DFT results

BAl2As2Sb (Imm2); PBEsol; bulk elastic modulus 80 GPa
TaCr3Si4 (R3, No. 146), +2% uniaxial strain parallel to [0001]; PBEsol; average volume per atom 12.9 Å³ per atom
HMnO2 (Pmn21, No. 31); PBEsol (remark: not the ground state); calculated band gap 0.00 eV
SiO2 (I41/amd, No. 141), -1.6% uniaxial strain parallel to [100]; BKS (force field); lowest Γ-point phonon frequency excluding acoustic modes (imaginary reported as negative) 389.9 cm⁻¹
SrAl2PbO6 (P4/mmm, No. 123); SCAN; electronic DOS in a window of about ±0.2 eV centered on the Fermi energy 0.535 states/eV per atom
NaMgHI2 (P2/m, No. 10); SevenNet-0+D3(BJ) (machine-learned potential); G_VRH 12.69 GPa; modulus of elasticity (Hill average) 33.35 GPa; ν_H 0.314; isotropic aggregate V_P 3.374 km s⁻¹; v_t (polycrystal) 1.757 km s⁻¹; Debye temperature from elastic wave velocities 201.8 K
BaSrTi2O6 (Cm, No. 8), -1.5% isotropic strain within the (001) plane; PBE; lattice parameter along the a axis 5.595 Å; lattice constant b 5.574 Å; unit-cell edge length c 8.256 Å; volumetric mass density 5.375 g/cm³; mean nearest-neighbour distance 2.057 Å; shortest Sr–neighbor distance in the first coordination shell 2.672 Å
ZrMoP (P-62m), -0.8% biaxial strain in the (0001) plane; PBEsol; average volume per atom 15.4 Å³ per atom
CuGe3Se3Te (P4/mmm, No. 123); PBE (remark: doubtful: it includes the strain energy of another functional's geometry); ΔE_f -0.08 eV per atom
4H-SiC; LDA; average volume per atom 10.2 Å³ per atom; vs experiment: SiC (24-layer polytype, R3m): volume = 10.37 Å³/atom (diffraction)
Co2Pt2SiGe (P-6m2); PET-OMat-S (machine-learned potential) (remark: without LO-TO splitting); highest optical phonon frequency at Γ 323 cm⁻¹
Fe2CoPd3Ni2 (Pmmm, No. 47), +1.5% isotropic strain within the (100) plane; LDA; lattice parameter along the a axis 3.506 Å; lattice constant b 3.762 Å; unit-cell edge length c 7.341 Å; volumetric mass density 10.41 g/cm³; mean nearest-neighbour distance 2.500 Å; shortest Pd–neighbor distance in the first coordination shell 2.500 Å
2H-WSe2, +2% isotropic strain within the (0001) plane; PET-OMat-S+D3(BJ) (machine-learned potential) (remark: without LO-TO splitting); highest optical phonon frequency at Γ 299 cm⁻¹; vs experiment: unstrained WSe2 (P63/mmc): highest zone-centre phonon = 310 cm⁻¹ (resonant Raman scattering)
CdCo3O4 (P3m1, No. 156); PET-OMat-S (machine-learned potential); bulk elastic modulus 113 GPa
KRbCd2F6 (Fm-3m, No. 225); PBE; G_VRH 21.86 GPa; modulus of elasticity (Hill average) 57.72 GPa; elastic stiffness constant C11 102.5 GPa; elastic stiffness constant C12 29.00 GPa; elastic stiffness constant C44 15.22 GPa; ν_H 0.320
NbAs (I41md), -1.2% biaxial strain in the (001) plane; PBE; lowest Γ-point phonon frequency excluding acoustic modes (imaginary reported as negative) 145.4 cm⁻¹
W2MoS6, freestanding sheet, uniaxial Δa/a_0 = +4.8% at fixed transverse dimensions, with a the shortest lattice vector; HSE03; calculated lowest direct bandgap 1.917 eV
Li2TaVO6 (P4/m, No. 83); GW (G0W0@PBE); calculated lowest direct bandgap 1.839 eV
LaSO (Cmce, No. 64), uniaxial [100] strain of +1.5%, laterally clamped; r²SCAN0; calculated band gap 3.33 eV; vs experiment: LaSO (Cmce): optical gap = 2.56 eV (the onset of absorption within the sulphur pairs, at an unstated temperature, by diffuse reflectance, on a powder)
Ga2TeSe (P3m1, No. 156), +0.8% isotropic strain within the (0001) plane; HSE06@PBE; calculated band gap 0.79 eV; vs experiment: GaTe0.5Se0.5 (alloy, monoclinic, C2/m): band gap = 1.8 eV (nanostructure, photoluminescence)
CrNiBr6, freestanding sheet; PBE; electronic DOS in a window of about ±0.2 eV centered on the Fermi energy 0.787 states/eV per atom; spin polarisation near the Fermi level -72.20 %; largest local magnetic moment (spin contribution) 2.917 μB
HfSSe, freestanding sheet; HSE06; calculated lowest direct bandgap 2.420 eV
defect chalcopyrite HgGa2S4, +1.5% isotropic strain within the (001) plane; PBEsol; strain-induced change in total energy 1.290 meV per atom; average in-plane normal stress (+ tensile, − compressive) 0.681 GPa
NbTi3Al4 (Pmmm), on the lattice of NbTi3Si4; SCAN; electronic DOS in a window of about ±0.2 eV centered on the Fermi energy 0.671 states/eV per atom